First-principles data

compound  space group  system  measured  method  calculated energy gap [eV]
rocksalt ZrN  -  -  band gap 0 eV (a metal, no gap)  optB88-vdW  0.00
HfVI6  No. 12  biaxial ε∥ = +1.5%, (0001) plane  -  HSE06+D3(BJ)  2.43
AlTe  No. 166  -  -  r²SCAN+D3(BJ)  1.27
Hg4Se3Te  R3m  on the lattice of Cd4Se3Te  -  BEEF-vdW  0.00
HgO  P63mc  on the lattice of CdO  unstrained HgO (Pnma): band gap 2.21 eV (300 K)  HSE12s  0.00
Na2AgSb  No. 63  -  -  DFT-HSE06  1.03
Mg2HgZn5S8  P3m1  -  -  DFT-r2SCAN  1.57
SrCaAuGa  No. 160  lattice parameters set to SrCaRhGa values  -  HISS+SOC  0.00